Calculated properties

* Y2O3 [R-3c], -2.4% biaxial strain in the (11-20) plane, other dimensions held: PBE energy relative to the unstrained cell 17.37 meV/atom, mean in-plane stress, positive in tension -7.907 GPa
* TiAl [P-6m2], +3% biaxial strain in the (0001) plane: PET-OMat-S (machine-learned potential) energy relative to the unstrained cell 14.69 meV/atom, mean in-plane stress, positive in tension 4.166 GPa
* Ti2Al3C4 [P63/mmc]: r²SCAN density of states within about 0.4 eV of the Fermi level 0.152 states/eV per atom
* EuGaO3 [C2/m]: PBEsol lowest optical phonon at the zone centre (negative if imaginary) 97.18 cm⁻¹
* BaCaZr2O6 [Cmmm]: PBEsol energy relative to the P4/mmm (form 1) structure -22.32 meV/atom
* Zn7S5Se2 [R3m]: PBEsol mean electron mass 0.14 electron masses
* InGa5N2As4 [Pm]: PBE volume 20.2 Å³ per atom
* LaPt2B2C [I4/mmm]: WC calculated band gap 0.00 eV [experiment: band gap = 0 eV (LuNi2B2C type, a metal, no gap)]
* CoNiAl2 [P4/mmm]: PBEsol (remark: without LO-TO splitting) top optical phonon 385 cm⁻¹
* perovskite SrTaNO2 [I4/mcm]: HSE06+D3(BJ) calculated smallest direct gap 2.101 eV [experiment: optical gap = 2.1 eV (powder, diffuse reflectance onset)]
* alpha-Ga2O3 [R-3c], external pressure of 6 GPa: HSE06@PBE calculated band gap 4.37 eV [experiment: Ga2O3 (α, corundum, R-3c) at ambient pressure: band gap = 5.1 eV]
* spinel ZnIn2O4 [Fd-3m]: PBE0@PBE calculated smallest direct gap 3.603 eV
* cubic Si3N4: PBE energy of formation -0.95 eV per atom [experiment: formation enthalpy = -776 kJ/mol (powder, oxide melt drop solution calorimetry)]
* LiCr3O2F6 [P21/c]: PBE+U lattice constant a 5.553 Å, lattice constant b 4.644 Å, lattice constant c 10.29 Å, β of the conventional cell 96.40 °
* Cs4Rb2Cr2O7 [P21/c]: PBE+U volume 23.4 Å³ per atom
* CoAu2Cu [C2/m], external pressure of 12 GPa: PBEsol longest distance from Co to its first shell of neighbours 2.748 Å, change in volume -5.711 %